Simulation summary

According to LDA, NbPt2 (I4/mmm) has a mean atomic volume of 15.8 Å³/atom. In experiments on NbPt2 (Immm), the volume is 15.60 Å³/atom (diffraction).
At the HSE06 level, Pb3 S3 Se2 Sn2 (R-3m, No. 166) shows a mean atomic volume of 26.9 Å³/atom.
At the PBEsol level, Cu3 Ni1 (R-3m, No. 166) shows a mean atomic volume of 11.1 Å³/atom.
At the PET-OMAD-S (machine-learned potential) level, Li2PtO3 (C2/m) (+2.25% uniaxial strain along [100]) shows a mean atomic volume of 9.3 Å³/atom.
According to r2SCAN, C2 Ge2 Si3 (R3m, No. 160) (under 2 GPa pressure) has a mean atomic volume of 14.7 Å³/atom.
According to MACE-MPA-0 (machine-learned potential), Cs1 H2 Na1 Pd1 (I4mm, No. 107) (biaxial ε∥ = +0.75%, (001) plane) has a mean atomic volume of 23.1 Å³/atom.
According to optB88-vdW, Ni1 Pd2 Sc3 (P4/mmm, No. 123) has a mean atomic volume of 17.2 Å³/atom.
According to r2SCAN+D3(BJ), As1 Te2 (P2_1, No. 4) has a mean atomic volume of 30.5 Å³/atom.
At the HSE06 level, TiIr4Al3 (I4/mmm) (remark: doubtful: it relaxed to a cell whose proportions differ from the given one's by over 8%) shows a mean atomic volume of 13.7 Å³/atom.
At the SCAN level, Cd1 Mg2 O4 Zn1 (P-4m2, No. 115) (biaxial ε∥ = +2%, (001) plane) shows a mean atomic volume of 12.8 Å³/atom.
At the PET-OMAD-S (machine-learned potential) level, C1 Hf2 (P-3m1, No. 164) shows a mean atomic volume of 16.2 Å³/atom.
According to PET-OMat-S (machine-learned potential), Ga5 Hf1 Ti2 (I4mm, No. 107) has a mean atomic volume of 16.8 Å³/atom.
At the r2SCAN+D3(BJ) level, Ba1 O6 S1 Se1 (R3, No. 146) (biaxial ε∥ = -0.8%, (0001) plane) shows a mean atomic volume of 21.7 Å³/atom.
At the r2SCAN+D3(BJ)-ATM level, Pt1 Rh1 V1 Zn1 (I-4m2, No. 119) shows a mean atomic volume of 13.7 Å³/atom.
At the PBEsol level, Nb3CN2 (Amm2) shows a mean atomic volume of 11.5 Å³/atom.
According to HSE06, ordered Al0.25In0.75S (Pm-3m, No. 221) has a mean atomic volume of 21.1 Å³/atom.
At the PET-OMat-S (machine-learned potential) level, ordered Sn0.875Ge0.125 (Cm, No. 8) (under 4 GPa pressure) shows a mean atomic volume of 32.1 Å³/atom.
According to AM05, Cd3 Mg2 Se1 Te4 (I-4m2, No. 119) has a mean atomic volume of 32.8 Å³/atom.
At the PBEsol level, B2 NiMn (Pm-3m) (+1.5% uniaxial strain along [111]) shows a mean atomic volume of 11.9 Å³/atom. In the lab, unstrained NiMn (Pm-3m) shows a volume of 13.23 Å³/atom (diffraction).
At the rVV10 level, Al4TeSeS2 (R3m) (at 1 GPa) shows a mean atomic volume of 24.7 Å³/atom.
According to r2SCAN, Ag1 Al1 Zr1 (P-6m2, No. 187) (-1.5% uniaxial strain parallel to [0001]) has a mean atomic volume of 18.5 Å³/atom.
At the HSE06 level, Cd5 Mg1 S4 Se2 (P-3m1, No. 164) shows a mean atomic volume of 20.7 Å³/atom.
At the HSE12 level, Al2 Ga1 In2 Sb5 (R3m, No. 160) shows a mean atomic volume of 31.3 Å³/atom.
At the r2SCAN level, Be1 Cd2 Mg1 S1 Se3 (Pm, No. 6) shows a mean atomic volume of 24.2 Å³/atom.